optB86b-vdW predicts that cubic Ru₃Rh (Pm-3m) (biaxial ε∥ = +3%, (110) plane) has a density of states within about 0.2 eV of the Fermi energy of 1.080 states/eV per atom, an average Fermi velocity of 5.619 10⁵ m/s, a total energy per atom referenced to zero strain of 47.55 meV per atom and an avg. in-plane stress (+ = tension) of 17.92 GPa.
PBEsol gives BaCaZr2O6 (Pm) (remark: doubtful) a harmonic mean of the directional hole effective masses of 1.691 m_0.
rVV10 gives Ge4SSe3 (Pm) (+3.6% uniaxial strain along [100]) a volume per atom of 24.7 Å³/atom.
PBEsol predicts that monoclinic In₃As₂Sb (Cm) has a volume per atom of 30.3 Å³/atom.
AM05 predicts that B2 ZrRu has a density of states within about 0.2 eV of the Fermi energy of 0.301 states/eV per atom and an average Fermi velocity of 6.510 10⁵ m/s.
LDA predicts that chalcopyrite AgGaSe2 (I-42d) has a calculated band gap of 0.28 eV. As measured, AgGaSe2 (I-42d) has a band gap of 1.7 eV (optical absorption edge).
PBEsol gives tetragonal Mn₂OSe (P-4m2) (biaxial ε∥ = -1%, (001) plane) (remark: doubtful) an out-of-plane strain normal to (001) of 1.346 %.
PBEsol gives HfTi3Si2Ge2 (Pm) (-1% uniaxial strain along [100]) a volume per atom of 15.6 Å³/atom.